Computed values

Calculations on trigonal TiNbNi2Zn2 (P-3m1, #164) with DFT (PBEsol) yield a cell volume per atom of 13.2 Å^3/atom.
With DFT (r2SCAN), we obtain for Y2Ni3 (Cmce) a cell volume per atom of 17.3 Å^3/atom.
With MS-B86bl, we obtain for tetragonal Sr2PtIn3Ga4 (P-4m2, #115) a cell volume per atom of 23.6 Å^3/atom.
With DFT (LDA), we obtain for tetragonal CdSn3O4 (I4mm, #107) (at a pressure of 4 GPa) a cell volume per atom of 14.9 Å^3/atom.
With DFT (PBEsol), we obtain for SnMnCrO6 (P312) a cell volume per atom of 10.1 Å^3/atom.
When CrVO4 (C2/m) at ambient pressure is measured, the volume is 11.66 Å³/atom (293 K, diffraction). With PET-OMat-S+D3(BJ) (machine-learned potential), we obtain for α-MnMoO4-type CrVO4 (at a pressure of 4.5 GPa) a cell volume per atom of 11.9 Å^3/atom.
When C3H6NSb (C2/c) at ambient pressure is measured, the volume is 12.48 Å³/atom (173 K, diffraction). Calculations on monoclinic C3H6NSb (C2/c, #15) (at a pressure of 2 GPa) with r2SCAN+D3(BJ) yield a cell volume per atom of 10.2 Å^3/atom.
Calculations on trigonal RbLiMoO4 (P31c, #159) with hybrid DFT (HSE06) yield a cell volume per atom of 18.5 Å^3/atom.